Crystal  Space group  System  Functional  Remark  V/N [Å³/atom]  measured
antifluorite potassium oxide  Fm-3m, no. 225  ε_[111] = -0.8%, uniaxial  LDA  -  19.7  unstrained K2O (Fm-3m): volume 22.22 Å³/atom (diffraction)
LiCr$_{3}$O$_{8}$  Pnnm, no. 58  ε_[001] = +2%, uniaxial  r²SCAN  not the ground state  11.6  -
Co$_{2}$MoVP$_{4}$  P-6m2, no. 187  ε_[0001] = +1.5%, uniaxial  LDA  -  12.4  -
Fe4Ni  Fmmm  -0.5% biaxial strain in the (001) plane  LDA  -  10.3  -
ZrNbRu$_{2}$Si$_{2}$  Pm, no. 6  -  r²SCAN  -  15.3  -
Al4GaInN6  P3m1  at 2.5 GPa  PBEsol  -  11.3  -
LiSn$_{3}$O$_{4}$  Cmmm, no. 65  under 20 GPa pressure  PBE  -  12.3  -
TiNiSi$_{4}$  Amm2, no. 38  -  MACE-MPA-0 (machine-learned potential)  -  13.0  -
YNbSe$_{4}$  P-6m2, no. 187  -  LDA  -  23.0  -
CuPAsI  Pmm2, no. 25  -  PBEsol  -  20.5  -
ordered Sc$_{0.5}$Ga$_{0.5}$N  P4/mmm, no. 123  +1% biaxial strain parallel to (100)  PET-OMAD-S (machine-learned potential)  -  10.6  -
Mg2GaIn3O8  R-3m  -  MACE-MPA-0 (machine-learned potential)  -  12.6  -
In$_{3}$Al$_{2}$As$_{4}$Bi  R3m, no. 160  -  PBE  -  28.9  -
NbAg  Pmma  -  PBEsol  -  16.9  -
Cu$_{2}$ZnTiSe$_{4}$  I-42m, no. 121  under 4 GPa pressure  PET-OMat-S (machine-learned potential)  -  21.3  -
GaAlP2N4  Pmm2  -  LDA  -  10.7  -
Mg3Hg  Pm-3m  -  PET-OMat-S (machine-learned potential)  -  21.4  Mg3Hg (R32): volume 21.68 Å³/atom (diffraction)
La2O2Te  I4/mmm  +1% biaxial strain in the (001) plane  PBE  -  22.9  unstrained La2O2Te (I4/mmm): volume 22.13 Å³/atom (diffraction)
ZrMn$_{2}$ Laves phase  -  ISPIN = 1  PBEsol  -  13.7  -
Ga4Se3S  P3m1  -  PET-MAD-S 1.6+D3(BJ) (machine-learned potential)  -  23.6  -
Sc$_{2}$AlN$_{3}$  C2/c, no. 15  -  PET-OMat-S (machine-learned potential)  -  10.6  -
Y3GaN4  C2/m  at 6 GPa  PBE  -  13.2  -
MgZn3O4  Pm-3m  -  PBE  -  10.0  -
ordered CuCoAs$_{0.5}$Sb$_{0.5}$  P4mm, no. 99  ε_[110] = -0.75%, uniaxial  SevenNet-l3i5 (machine-learned potential)  -  14.4  -